DFT results

MnRuCo2Pb2 intermetallic (P-3m1) by PET-OMat-S (machine-learned potential) → softest optical mode frequency at q = 0 (negative if unstable) 89.45 cm-1
cubic Si3N4 by WC → volume 8 Å³ per atom [measured: Si3N4 (P63/m): volume = 10.39 Å³/atom (150 K, diffraction)]
YLu2AlN4 (R3m) by r2SCAN → calculated Eg (direct) 1.538 eV
CdAg (Pm-3m) by r2SCAN → volume 19 Å³ per atom [measured: volume = 18.46 Å³/atom (diffraction)]
BaLiAgGeSe4 (I-4), uniaxial strain ε = +3% along [001] by r2SCAN (remark: doubtful) → static dielectric constant 10
titanium vanadium oxide (Ti3VO8) (Cm), +0.5% biaxial strain parallel to (001) by PBE → volume 12 Å³ per atom
CoPd intermetallic (P-6m2) by AM05 → volume 13 Å³ per atom
barium platinum oxide (Ba4PtO6) (R-3c) by PBEsol → volume 17 Å³ per atom [measured: volume = 17.26 Å³/atom (diffraction)]